DFT results

| crystal | symmetry | case | theory | volume per atom [Å³/atom] | measured |
|---|---|---|---|---|---|
| hexagonal ordered Si0.5Sn0.5 | P63mc, No. 186 | -2% (0001) biaxial strain | HSE06 | 26 | - |
| Hg2Zn4SeTe5 | P3m1 | - | r2SCAN | 30 | - |
| monoclinic RbKSb2S4 | C2, No. 5 | +0.8% (001) biaxial strain | PET-OMat-S+D3(BJ) (machine-learned potential) | 30 | - |
| orthorhombic Au3Zn2 | Immm, No. 71 | - | PBEsol | 16 | - |
| tetragonal ordered BaS0.5Te0.5 | P4/mmm, No. 123 | - | PBEsol+D3(BJ) | 36 | - |
| trigonal B6P2AsSb3 | P3m1, No. 156 | - | HISS | 15 | - |
| tetragonal MnCu | P4/mmm, No. 123 | - | PBEsol | 12 | - |
| hexagonal YNiRh | P-6m2, No. 187 | - | PBEsol | 18 | - |
| RbAgC2 | P4/mmm | - | r2SCAN+D3(BJ) | 26 | - |
| rhombohedral Pb2CdSnTe4 | R3m, No. 160 | - | LDA | 30 | - |
| trigonal Se | - | - | r2SCAN+rVV10 | 27 | volume 26.10 Å³/atom (diffraction) |
| normal spinel MgAl2O4 | - | ε_[111] = -1.2%, uniaxial | rigid-ion Morse (force field) | 9 | unstrained MgAl2O4 (Fd-3m): volume 9.87 Å³/atom (diffraction) |